Computed values

Within DFT-HSE06, enargite (Cu3AsS4) is found to have a theoretical smallest direct gap of 0.94 eV. Measurements on Cu3AsS4 (Pmn21) find a smallest direct gap of 1.44 eV (optical and photocurrent spectra).